DFT results

| Formula | Symmetry | System | Method | Calculated band gap [eV] | lab value |
|---|---|---|---|---|---|
| ordered GaP0.6As0.4 | #160 | - | HSEsol | 1.7 | GaP0.6As0.4 (alloy, F-43m): band gap 2.1 eV (300 K) |
| ordered SrZr0.25Ti0.75O3 | #47 | - | r²SCAN0 | 4.6 | - |
| TiTaN2 | #123 | - | DFT (PBEsol) | 0.0 | - |
| Ga2AlAs3 | #156 | under biaxial strain of +2.4% in the (0001) plane | HSE06 hybrid DFT | 1.1 | - |
| aluminum nitride (AlN) | - | same cell size and shape as GaN | HSE06 hybrid DFT | 4.8 | unstrained AlN (wurtzite, P63mc): band gap 6.2 eV (300 K, direct) |
| alpha-cadmium sulfate | #31 | - | HSE06@PBE | 4.9 | - |
| CsCl-type IrGa | Pm-3m | - | HSE06 hybrid DFT | 0.0 | - |
| LaLuAl2O6 | #155 | - | HSE06@PBE | 7.3 | - |
| ordered Mg0.5Cd0.5SnO2 | #6 | - | PBE0@PBE | 2.1 | - |
| Mo2Se3Te | P3m1 | +1% uniaxial strain along [11-20], other dimensions held | HSE06@PBE | 1.0 | Mo2Se3Te (alloy, P63/mmc): optical gap 1.42 eV (1 layer, photoluminescence peak) |
| Ta3W2Al5 | #123 | - | WC | 0.0 | - |
| monoclinic hafnium oxide | - | under biaxial strain of +2.4% in the (001) plane | r2SCAN meta-GGA | 4.5 | unstrained HfO2 (monoclinic, P21/c): band gap 6.0 eV (approximate) |
| B6N5As | R32 | at 3 GPa | HSE06@PBE | 2.3 | - |
| Mg3S2Se | #156 | at 3 GPa | vdW-DF | 3.1 | - |
| BiSbTe3 | - | 2D slab | HSE06@PBE | 1.2 | - |
| ordered BiBr1.5I1.5 | - | 2D slab, εyy = +4.8%, other strain components zero, y in-plane and ⊥ shortest lattice vector | DFT (PBE) | 2.6 | - |
| NbMoCSi | #160 | (11-20) in-plane biaxial strain of -3.6%, no out-of-plane cell relaxation | r2SCAN meta-GGA | 0.0 | - |
| ordered In0.5Al0.5N | #166 | - | DFT (PBEsol) | 2.0 | In0.5Al0.5N (alloy, wurtzite, P63mc): optical gap 2.56 eV (film, sputtered on sapphire, degenerate n-type 10^20-10^21 cm-3, Burstein-Moss shifted) |
| HfSiC2 | #8 | - | LAK | 1.0 | - |
| Hf2N2Se | #164 | same cell size and shape as Hf2N2S | HSE06 hybrid DFT | 1.4 | - |
| In2BP2As | #44 | - | HSE06@PBE | 1.0 | - |
| HfZrO4 | C2/m | on the lattice of HfTiO4 | HSEsol | 5.9 | - |
| ordered In0.75Al0.25N | #156 | - | HSE06@PBE | 1.2 | - |
| AlB2N2P | #156 | - | HSE06@PBE | 1.7 | - |
| ordered Zr0.5Ti0.5 | #221 | - | DFT (PBE) | 0.0 | - |
| ScGaAlN3 | #44 | - | DFT (PBE) | 1.6 | - |
| L1₂-ordered AgPt3 | - | uniaxial [001] strain of -1.5% | r2SCAN meta-GGA | 0.0 | - |
| AlBN2 | #156 | - | HSEsol | 3.0 | - |
| C15 YIr2 | - | under biaxial strain of +0.5% in the (001) plane | DFT (PBE) | 0.0 | unstrained YIr2 (Fd-3m): band gap 0 eV (a metal, no gap) |
| ordered InP0.5As0.25Sb0.25 | #160 | under biaxial strain of +1.6% in the (0001) plane | DFT (PBE) | 0.0 | - |
| Sr2HfZrO6 | P4/mbm | +1.2% biaxial strain in the (001) plane | HSE06@PBE | 5.6 | - |
| t-selenium | - | at 1 GPa | HSE06 hybrid DFT | 1.0 | Se (P3121) at ambient pressure: band gap 1.8 eV (0 K) |